First-principles data

Calculations on trigonal NiPtSb2 in P-3m1, no. 164 with DFT-PBEsol (remark: without LO-TO splitting) yield a highest zone-center phonon of 238 cm-1.

Calculations on cubic BaLa3Pd in Pm-3m, no. 221 with DFT-PBEsol yield a formation energy of -0.09 eV/atom.

With WC, we obtain for CdHg3Se3Te in R3m a computed band gap of 0.00 eV.

Calculations on trigonal InGa4AlP6 in P3m1, no. 156 with HISS yield a computed smallest direct gap of 2.544 eV, a hole mass (harmonic mean over directions) of 0.335 m_e, a shear modulus (Hill average) of 56.26 GPa, a Young's modulus (Hill average) of 140.2 GPa, an elastic constant C11 of 174.9 GPa and an elastic constant C12 of 53.37 GPa.

With DFT-r2SCAN, we obtain for trigonal Mn2AlSi2 in P-3m1, no. 164 (remark: not the ground state) a formation energy of -0.15 eV/atom.

With DFT-PBEsol, we obtain for monoclinic TaNbAsBi in Pc, no. 7 a volume of 19.8 Å³/atom.

In experiments on AuPd (alloy, Fm-3m), the resistivity is 23.53 μΩ cm (293 K, recommended value from a critical evaluation of measurements). With DFT-PBEsol, we obtain for tetragonal AuPd in I4_1/amd, no. 141 a resistivity at 300 K of 3.8 μΩ cm.

With DFT-r2SCAN, we obtain for tetragonal LaPtSi in I4_1md, no. 109 ((001) in-plane biaxial strain of -1%) a volume of 22.0 Å³/atom.

Experimentally, unstrained SiC (cubic, F-43m) has a smallest direct gap of 6.0 eV (300 K). With WC, we obtain for SiC in Imm2 (+1.6% biaxial strain in the (100) plane) a computed smallest direct gap of 1.688 eV.

Experimentally, ZnV2O6 (C2/m) has a highest zone-centre phonon of 914 cm⁻¹ (powder, Raman). With WC, we obtain for orthorhombic ZnV2O6 in Amm2, no. 38 (remark: without LO-TO splitting) a highest zone-center phonon of 1075 cm-1.

Calculations on rhombohedral WSTe in R3m, no. 160 (-1.5% equibiaxial strain in (0001), other strain components zero) with rev-vdW-DF2 yield a computed band gap of 0.63 eV.

With r2SCAN+D3(BJ), we obtain for monoclinic K2ThI2Br4 in C2/m, no. 12 (remark: doubtful) a hole mass (harmonic mean over directions) of 0.966 m_e.

With DFT-r2SCAN, we obtain for rhombohedral Sn4Ge3Pb2Si in R3m, no. 160 a density of states within about 0.4 eV of the Fermi level of 0.152 states/eV per atom.

With CHGNet 0.3.0 (machine-learned potential), we obtain for tetragonal NaAgAl2S4 in I-4, no. 82 ((001) in-plane biaxial strain of +1%) an energy relative to the unstrained cell of 0.412 meV/atom and a mean in-plane stress, positive in tension of 0.267 GPa.

With HISS, we obtain for tetragonal SrMg2Al2 in I4/mmm, no. 139 (fixed SrMg2In2 cell) a density of states within about 0.2 eV of the Fermi level of 0.419 states/eV per atom.

With MS-PBEl, we obtain for orthorhombic HgSn3Te3Se in Amm2, no. 38 a formation energy of -0.23 eV/atom.